RuNb7Si8O32 (space group I-42m, tetragonal) was studied in PBEsol, where its volume equals 11 Å³ per atom.

TiTaSbO6 (space group P-1) was studied in HSE06, where its volume equals 12 Å³ per atom.

Sr7Mg16PtP16 (space group Cm) was studied in PBEsol, where its volume equals 23 Å³ per atom.

Within HSE06, AgCu2PSe4 (space group P-42m, tetragonal) is found to have a volume of 31 Å³ per atom.

Tl2GeS3 (space group P-1, triclinic) was studied in r2SCAN, where its volume equals 28 Å³ per atom.

Within r2SCAN, LuFe6Sn6 (space group P6/mmm, hexagonal) is found to have a volume of 17 Å³ per atom.

Within HSE06+D3, CO (space group Pnma) is found to have a volume of 23 Å³ per atom.

Sr8Pd23TaO32 (space group Imm2) was studied in r2SCAN, where its volume equals 13 Å³ per atom.

Within HSE06+D3, Na3Ca3AlSb4 (space group P6_3mc, hexagonal) is found to have a volume of 28 Å³ per atom. As measured, it has a volume of 30.01 Å³/atom (200 K, diffraction).

M-neodymium tantalate was studied in r²SCAN+rVV10, where its volume equals 13 Å³ per atom. In the lab, it shows a volume of 13.06 Å³/atom (diffraction).

Within r2SCAN, NiZr2S4 (space group C2/m, monoclinic) is found to have a volume of 18 Å³ per atom.

Within r²SCAN+rVV10, Rb4HfSe4 (space group P4_2/nmc, tetragonal) is found to have a volume of 38 Å³ per atom.

Within r²SCANh, Ti15VS32 (space group C2/m, monoclinic) is found to have a volume of 20 Å³ per atom.

Within r²SCAN+rVV10, Ba2Ag2Se3 (space group C2/m, monoclinic) is found to have a volume of 28 Å³ per atom.

Within r2SCAN, defect chalcopyrite zinc aluminum telluride is found to have a volume of 31 Å³ per atom.

TlSr2La2Ni2O9 (space group Fmm2, orthorhombic) was studied in r2SCAN, where its volume equals 14 Å³ per atom.